First-principles data

## Mo2S3Se (P21/m)
rev-vdW-DF2 results
computed electronic band gap: 0.80 eV
measured: Mo2S3Se (alloy, P63/mmc): optical gap 1.79 eV (1 layer, photoluminescence)

## La3 N3 O4 Ti2 (I-4m2, No. 119), -4.5% (001) biaxial strain, out-of-plane dimension fixed
PBE0 results
computed electronic band gap: 3.13 eV